yttrium sesquioxide (Y2O3) (Pbcn, No. 60) / r2SCAN / volume 14 Å³ per atom [lab value: Y2O3 (Ia-3): volume = 14.91 Å³/atom (diffraction)]